Simulation summary

GGA-PBE gives CuAu-ordered GaP0.5As0.5 (-1% biaxial strain in the (100) plane) a calculated smallest valence-to-conduction band gap at the same k-point of 0.865 eV. Experiment gives GaP0.5As0.5 (alloy, F-43m) a smallest direct gap of 2.04 eV (polycrystal, 1e+17 carriers per cm³, 300 K, electroreflectance). r2SCAN meta-GGA gives HgFeO2 (mercury iron oxide) (space group Fddd, No. 70) a net magnetization of 0.00 Bohr magnetons per atom. GGA-PBE predicts that CsCl-type ruthenium aluminide (at 2.5 GPa) has a V/N of 13.4 Å³/atom. When RuAl (Pm-3m) at ambient pressure is measured, the volume is 13.39 Å³/atom (diffraction). GGA-PBE predicts that TaZrCN (space group R3m, No. 160) (+3% biaxial strain in the (0001) plane) has a cell length a of 3.305 Å, a unit cell dimension c of 15.48 Å, a density ρ of 10.15 g/cm^3, a ⟨dNN⟩ of 2.274 Å, a smallest first-neighbour distance of zirconium of 2.323 Å and a maximum distance from Zr to its first-shell neighbors of 2.360 Å. PBE+SOC gives a 2D form of PtZrTiS6 (platinum zirconium titanium sulfide) an ionisation energy of 6.13 eV. r2SCAN+D4 predicts that face-centered cubic erbium (+1.6% uniaxial strain along [001]) has a density of electronic states g(E) within roughly 0.2 eV on either side of the Fermi level of 7.619 states/eV per atom, a spin polarisation near the Fermi level of -81.20 % and a maximum spin magnetic moment on a single atom of 2.681 μB. In experiments on unstrained Er (phase not stated), the ordered moment is 9 μB (for Er, 4.2 K, neutron diffraction). PBE+D3(BJ) predicts that TiSnS2Se2 (space group P2/m) (-3% biaxial strain in the (100) plane) has a cell length a of 5.992 Å, a lattice constant b of 3.451 Å, a unit cell dimension c of 6.204 Å, a density ρ of 5.031 g/cm^3, a ⟨dNN⟩ of 2.491 Å and a smallest first-neighbour distance of tin of 2.543 Å. GGA-PBE predicts that YSc4GaN6 (yttrium scandium gallium nitride) (space group C2, No. 5) has a calculated bandgap energy of 0.53 eV. WC gives the Mn-Fe-Ni compound MnFe2Ni9 (space group P-3m1, No. 164) a net magnetization of 1.19 Bohr magnetons per atom. GGA-PBEsol predicts that TiPt3Si4 (titanium platinum silicide) (space group Pm, No. 6) (-0.75% biaxial strain in the (001) plane) has a ΔE vs. the undeformed cell of 1.360 meV per atom and a direction-averaged in-plane stress σip (positive for tension) of -1.887 GPa. SCAN gives GeSi2C2Sn (space group Cm, No. 8) a density of electronic states g(E) within roughly 0.2 eV on either side of the Fermi level of 0.087 states/eV per atom. rev-vdW-DF2 gives V2WMoS8 (vanadium tungsten molybdenum sulfide) (space group P-6m2, No. 187) a density of electronic states g(E) within roughly 0.4 eV on either side of the Fermi level of 0.321 states/eV per atom, a spin polarisation near the Fermi level of -15.83 % and a maximum spin magnetic moment on a single atom of 0.650 μB. GGA-PBE predicts that Cd4Mg3ZnTe8 (space group I-4m2) (at 1 GPa) has a hole effective mass (harmonic mean over directions) of 0.253 m_0. r2SCAN meta-GGA gives the Au-Cu-Sn-Bi compound AuCu5Sn4Bi2 (space group Cm, No. 8) (-2.25% biaxial strain in the (001) plane, other dimensions held) (remark: doubtful) a ΔE vs. the undeformed cell of 14.38 meV per atom. r2SCAN meta-GGA gives Hf8C3N3 (space group C2/m, No. 12) (+2% biaxial strain in the (001) plane) a cell length a of 10.46 Å, a lattice constant b of 4.650 Å, a unit cell dimension c of 9.033 Å, a density ρ of 12.78 g/cm^3, a ⟨dNN⟩ of 2.240 Å and a smallest first-neighbour distance of hafnium of 2.208 Å. GGA-PBE gives AgCaAlAs2 (silver calcium aluminum arsenide) (space group Pmmm, No. 47) a formation enthalpy of -0.14 eV/atom. PET-OMat-S (machine-learned potential) predicts that HSbTe3 (space group R-3, No. 148) has a V/N of 26.3 Å³/atom. r2SCAN meta-GGA predicts that Al2GaN3 (aluminum gallium nitride) (space group P3m1, No. 156) has a V/N of 10.7 Å³/atom. PBE+D3(BJ) gives W2Ta2Se7Te (space group P3m1, No. 156) a formation enthalpy of -0.61 eV/atom. PBEsol+D3 gives aluminum nitride a hole effective mass (harmonic mean over directions) of 0.641 m_0. HSE06 hybrid DFT gives a 2D form of tungsten dioxide an ionisation energy of 6.98 eV. revTPSS predicts that C54 TiGe2 (space group Fddd) has a density of electronic states g(E) within roughly 0.2 eV on either side of the Fermi level of 0.359 states/eV per atom. GFN1-xTB (tight binding) gives ordered WSe0.25S1.75 (space group Cm, No. 8) (-1% biaxial strain in the (100) plane) (remark: doubtful: it relaxed to a cell whose proportions differ from the given one's by over 8%) a hole effective mass (harmonic mean over directions) of 0.725 m_0, a ΔE vs. the undeformed cell of 2.627 meV per atom and a direction-averaged in-plane stress σip (positive for tension) of -2.459 GPa. DFT-LDA predicts that Li2K2AsBr (space group R3m, No. 160) has a V/N of 30.3 Å³/atom. optB88-vdW predicts that SnCdTe2 (space group R3m) has a V/N of 38.2 Å³/atom. DFT-LDA predicts that Co2Si (space group Pnma) has a density of electronic states g(E) within roughly 0.4 eV on either side of the Fermi level of 1.009 states/eV per atom, a spin polarisation near the Fermi level of -1.93 % and a maximum spin magnetic moment on a single atom of 0.102 μB. CHGNet 0.3.0+D3(BJ) (machine-learned potential) predicts that scandium niobate (space group Cmmm, No. 65) (+6.75% shear strain between [001] and [100]) has a ΔE vs. the undeformed cell of 15.11 meV per atom and a tangential stress of 5.967 GPa. HSE06@PBE gives anatase-type tin dioxide (-3% uniaxial strain along [110]) a calculated bandgap energy of 3.27 eV. When SnO2 (phase not stated) is measured, the band gap is 3.5 eV (approximate value, undoped n-type). GGA-PBEsol predicts that the Mn-Ir-Pd compound Mn2IrPd (space group C2/m, No. 12) (+2% biaxial strain in the (001) plane) has a cell length a of 8.761 Å, a lattice constant b of 2.816 Å, a unit cell dimension c of 4.564 Å, a density ρ of 12.34 g/cm^3, a ⟨dNN⟩ of 2.631 Å and a smallest first-neighbour distance of iridium of 2.615 Å. r2SCAN meta-GGA gives ordered Sn0.5Ge0.5O2 (space group C2/m, No. 12) (on the lattice of SnSiO4) an effective mass of electrons of 0.46 m_0. optB88-vdW gives titanium disulfide (space group P-3m1, No. 164) (+2.4% uniaxial strain along [1-100]) a V/N of 19.5 Å³/atom. Experimentally, unstrained TiS2 (P-3m1) has a volume of 18.96 Å³/atom (diffraction). r2SCAN meta-GGA predicts that tetragonal tungsten trioxide (space group P4/nmm, No. 129) (-3% biaxial strain in the (001) plane, other dimensions held) (remark: without LO-TO splitting) has a highest optical phonon frequency at Γ of 1172 cm-1.